DFT results

PET-MAD-S 1.6+D3(BJ) (machine-learned potential) predicts that Ca2 F8 Sn1 Sr1 (P4mm) has a formation energy of -3.59 eV/atom.

CHGNet 0.3.0 (machine-learned potential) gives tetrataenite (NiFe) (remark: without LO-TO splitting) a highest zone-center phonon frequency of 155 cm-1.

PET-MAD-S 1.6+D3(BJ) (machine-learned potential) predicts that tungsten disulfide (P6_3/mmc) (-2.4% biaxial strain in the (0001) plane) has a volume of 17.3 Å³/atom. As measured, unstrained WS2 (P63/mmc) has a volume of 17.68 Å³/atom (diffraction).

r2SCAN+D3(BJ) predicts that Cd3 S2 Te1 (I-4m2) has a shear modulus (Hill average) of 14.97 GPa, a Young's modulus (Hill average) of 41.14 GPa, an elastic constant C11 of 83.15 GPa, an elastic constant C12 of 35.37 GPa and an elastic constant C13 of 48.72 GPa.

r²SCAN gives MgHfO3 (R32) (remark: doubtful) a hole mass (harmonic mean over directions) of 1.178 m_e.

PBEsol predicts that Ga1 N1 P1 Sb1 (Pm) has a volume of 18.5 Å³/atom.

rSCAN gives Bi1 K3 Nb2 O9 (P4mm) a density of states within about 0.4 eV of the Fermi level of 0.129 states/eV per atom.

PET-OMat-S (machine-learned potential) gives zinc metasilicate (R3c) an elastic constant C44 of 116.1 GPa, a Poisson's ratio (Hill average) of 0.254, a longitudinal speed of sound in a polycrystal of 8.725 km/s, a transverse speed of sound in a polycrystal of 5.012 km/s and an elastic Debye temperature of 806.1 K.

SevenNet-l3i5 (machine-learned potential) gives copper(I) fluoride (F-43m) a formation energy of -0.82 eV/atom.

PBEsol gives cubic perovskite BiAlO3 (Pm-3m) (on the lattice of BiFeO3) a mean distance to the nearest neighbour of 2.058 Å and a mean distance from the Al site to its 6 nearest neighbours of 1.901 Å.

PBEsol predicts that S2 Se2 Ti1 W1 (P3m1) has a density of states within about 0.4 eV of the Fermi level of 0.302 states/eV per atom.

PET-OMAD-S (machine-learned potential) predicts that ordered InAs0.5Sb0.5 (R-3m) (+2% biaxial strain in the (10-10) plane, other dimensions held) has an energy relative to the unstrained cell of 7.414 meV/atom and a mean in-plane stress, positive in tension of 2.283 GPa.

PET-MAD-S 1.6 (machine-learned potential) gives gamma-Nb4N3 (I4/mmm) (+1.2% shear strain between [110] and [001]) an energy relative to the unstrained cell of -0.063 meV/atom and a shear stress of 0.328 GPa.

LDA predicts that a two-dimensional (2D) nanosheet of Se4 Sn1 Zr1 has a work function of 6.01 eV.

r2SCAN0 predicts that ordered Ge0.3125Si0.6875 (Pm) (+1% biaxial strain in the (010) plane) has a calculated smallest direct gap of 1.846 eV.

optB88-vdW gives C54 titanium digermanide a density of states within about 0.2 eV of the Fermi level of 0.384 states/eV per atom.